First-principles data

crystal	space group	system	method	remark	result	experiment
GaBr	#12	-	HSE06+D3(BJ)	-	theoretical smallest direct gap 1.473 eV	-
thortveitite-type Lu2Si2O7	-	(100) plane strained biaxially by -1.5%	r²SCAN	-	theoretical smallest direct gap 5.276 eV	unstrained Lu2Si2O7 (C2/m): optical gap 7.15 eV (10 K, exciton peak in synchrotron VUV luminescence excitation)
ScGeTe3	#162	-	GW (G₀W₀@r2SCAN)	-	theoretical smallest direct gap 1.828 eV	-
BeCu2BrCl3	Cm	-1.6% biaxial strain in the (010) plane	GLLB-SC	-	theoretical smallest direct gap 4.513 eV	-
Pb2Hg4Se3S3	#1	(001) plane strained biaxially by +1%	GW (G₀W₀@HSE06)	-	theoretical smallest direct gap 2.376 eV	-
K4H2ClBr	#10	(001) plane strained biaxially by -1.5%	DD-RSH-CAM	-	theoretical smallest direct gap 6.741 eV	-
scheelite YNbO4	-	-	HSE12s	-	theoretical smallest direct gap 5.894 eV	YNbO4 (C2/c): optical gap 4.4 eV (at an unstated temperature, from Tauc plots of transmittance, on a single crystal)
Na2SiSeO6	R3	-	evGW0@r2SCAN	-	theoretical smallest direct gap 6.623 eV	-
In2PdClBr3	#38	-	evGW@r2SCAN	-	theoretical smallest direct gap 3.243 eV	-
MgAl2SnO6	#146	+1.5% biaxial (0001) strain at constant perpendicular cell length	TASK	-	theoretical smallest direct gap 4.941 eV	-
CaIn2P2	#166	-	r2SCANh	-	theoretical smallest direct gap 1.363 eV	-
AlB2N3	#115	(001) plane strained biaxially by +0.5%	HSE	-	theoretical smallest direct gap 4.665 eV; energy relative to the unstrained cell 0.676 meV/atom; mean in-plane stress, positive in tension 3.285 GPa	-
Li2ScTlS2Se2	#1	under uniaxial strain of -2.25% in the [010] direction, other dimensions fixed	DD-r2SCANH	-	theoretical smallest direct gap 3.341 eV	-
AgAlSe2	#115	-	M06-SX	-	theoretical smallest direct gap 2.027 eV	AgAlSe2 (chalcopyrite, I-42d): band gap 2.55 eV
CsKLi2Te2	#164	-	revPBE0+SOC	-	theoretical smallest direct gap 3.915 eV	-
NbAs2	#12	-	HISS+SOC	doubtful: the gap is so narrow that the bands may be crossed or inverted	theoretical smallest direct gap 0.290 eV	-
SbSO	#139	+2% [110] uniaxial strain	HISS	doubtful	theoretical smallest direct gap 1.604 eV	-
Al6PAs5	#156	lattice fixed to that of Ga6PAs5	HSE03	-	theoretical smallest direct gap 2.405 eV	-
SnC	P42/mnm	-	DD-r2SCANH	-	theoretical smallest direct gap 1.965 eV	-
SnGe3S8	P-4	-	evGW0@r2SCAN	-	theoretical smallest direct gap 3.906 eV	-
Zn5Se3Te2	#160	-	DFT-LDA	-	theoretical smallest direct gap 0.356 eV	-
GaCl2Br	#12	under an applied pressure of 4.5 GPa	mTASK	-	theoretical smallest direct gap 5.500 eV	-
In2Al3AsSb4	#160	-	HSE	-	theoretical smallest direct gap 0.416 eV; hole mass (harmonic mean over directions) 0.142 m_e	-
Sc2AlN3	#164	-	DFT-LDA	-	theoretical smallest direct gap 1.732 eV	-